DFT results

Cd2Ga2Sn3 in No. 15, P-1 chemical order, 75% hetero-pairs by HSE12 (remark: doubtful: it includes the strain energy of another functional's geometry) => relative energy vs. the P-1 ordering with 50% heteroatomic pairs -0.429 meV atom⁻¹
FeAl in No. 62 by DFT-PBEsol => electronic density of states near the Fermi level (within about 0.4 eV) 0.771 states/eV per atom, spin polarization around the Fermi energy -41.63 %, maximum spin magnetic moment on a single atom 1.872 Bohr magnetons; vs experimental value: FeAl (Pm-3m): ordered moment = 0 μB (for Fe)
FeCo5Zn2 in No. 139 by PBEsol+DMFT => largest screened d-shell local moment in the paramagnetic phase 2.264 Bohr magnetons, largest equal-time local magnetic moment of any d shell 2.578 Bohr magnetons
TiCo2Ga in No. 225 by DFT-PBEsol => electronic density of states near the Fermi level (within about 0.2 eV) 0.519 states/eV per atom, Fermi velocity averaged over the Fermi surface 2.766 10⁵ m/s, spin polarization around the Fermi energy 56.85 %, Voigt–Reuss–Hill shear modulus 90.78 GPa, Hill Young's modulus E_H 237.3 GPa, C11 278.9 GPa